Calculations on Al2BAs3 (P3m1) (on the lattice of Ga2BAs3) with HSE06 hybrid DFT yield a theoretical direct gap Eg,dir of 0.997 eV.
Calculations on PbAs2S4 (Pnma) (at p = 2 GPa) with HSE06@PBE yield a theoretical direct gap Eg,dir of 1.454 eV.
With r2SCAN meta-GGA, we obtain for NaBaBi (P-62m) ((0001) biaxial strain, ε∥ = +2.25%, ε⊥ = 0) a theoretical direct gap Eg,dir of 0.719 eV.
With r2SCAN+rVV10, we obtain for ordered Sn0.125Ge0.875O (Cm) a theoretical direct gap Eg,dir of 1.579 eV.
Calculations on Sn2PtS3Se3 (Cm) (+2.4% biaxial strain in the (001) plane, other dimensions held) with DFT-LDA yield a theoretical direct gap Eg,dir of 1.099 eV.
With PBE+D3(BJ), we obtain for tetragonal rutile stannic oxide a theoretical direct gap Eg,dir of 0.434 eV. As measured, it has a band gap of 3.6 eV (tetragonal).
With DFT (PBE), we obtain for ordered SnS0.5Se1.5 (Pm) a theoretical direct gap Eg,dir of 0.724 eV.
With GW (G0W0 from PBE), we obtain for ordered Si0.5Ge0.5NF (Cmmm) (at p = 6 GPa) a theoretical direct gap Eg,dir of 3.157 eV.
Calculations on ordered Ba0.5Sr0.5HfO3 (P4/mmm) ((110) biaxial strain, ε∥ = +1.6%, ε⊥ = 0) with RPBE yield a theoretical direct gap Eg,dir of 3.614 eV.
With DFT (PBEsol), we obtain for ordered Ga1.5Al0.5BN3 (Cm) a theoretical direct gap Eg,dir of 1.520 eV.
Calculations on strontium nitride bromide (R-3m) (cell parameters taken from Ba2NBr) with DFT (PBE) yield a theoretical direct gap Eg,dir of 1.383 eV.
With GW (G0W0 from PBEsol), we obtain for cubic ZrO2 (Fm-3m) (at 6 GPa) a theoretical direct gap Eg,dir of 5.298 eV. Measurements on ZrO2 (monoclinic, P21/c) at ambient pressure find a smallest direct gap of 5.3 eV (electron energy loss spectroscopy).
With GLLB-SC, we obtain for rock-salt silver(I) chloride (Fm-3m) ([001] axis strained uniaxially by -0.8%) a theoretical direct gap Eg,dir of 4.132 eV. When unstrained AgCl (Fm-3m) is measured, the smallest direct gap is 5.15 eV (single crystal, direct transition at zone centre).
With PBE0, we obtain for ZrSn2PtSe8 (C2/m) a theoretical direct gap Eg,dir of 1.400 eV.
Calculations on yttria (R-3c) (cell parameters taken from In2O3) with PBE0@PBE yield a theoretical direct gap Eg,dir of 7.636 eV. When unstrained Y2O3 (Ia-3) is measured, the band gap is 5.6 eV (approximate value).
Calculations on La2AsF2Cl (P4mm) with DFT (PBE) yield a theoretical direct gap Eg,dir of 0.340 eV.
Calculations on molybdenum sulfide selenide (P-3m1) ([11-20] axis strained uniaxially by -0.5%) with HSE06@PBE yield a theoretical direct gap Eg,dir of 1.207 eV.
With PBE+D4, we obtain for an atomically thin sheet of indium monoselenide a theoretical direct gap Eg,dir of 1.459 eV.
With HSE06 hybrid DFT, we obtain for ScGe2SbTe5 (P3m1) ((0001) plane strained biaxially by +2%) (remark: doubtful: the step to a band edge, which was taken from another method's bands, may not hold here) a theoretical direct gap Eg,dir of 0.611 eV.
Calculations on SiSbAsO7 (P63) (+2.4% biaxial strain in the (11-20) plane, other dimensions held) with HSE06@PBE yield a theoretical direct gap Eg,dir of 3.577 eV.
With DFT (PBE), we obtain for ordered Hf0.75Zr0.25O2 (P1) (cell parameters taken from ZrTi3O8) a theoretical direct gap Eg,dir of 4.370 eV.
With PBE0@PBE, we obtain for Li2YBiS4 (C2/m) a theoretical direct gap Eg,dir of 3.816 eV.
Calculations on Hf3Si3N8 (Imm2) with HSE06@PBE yield a theoretical direct gap Eg,dir of 3.361 eV.
With HSE06@PBE, we obtain for Pb2ZnI6 (P3m1) a theoretical direct gap Eg,dir of 2.453 eV.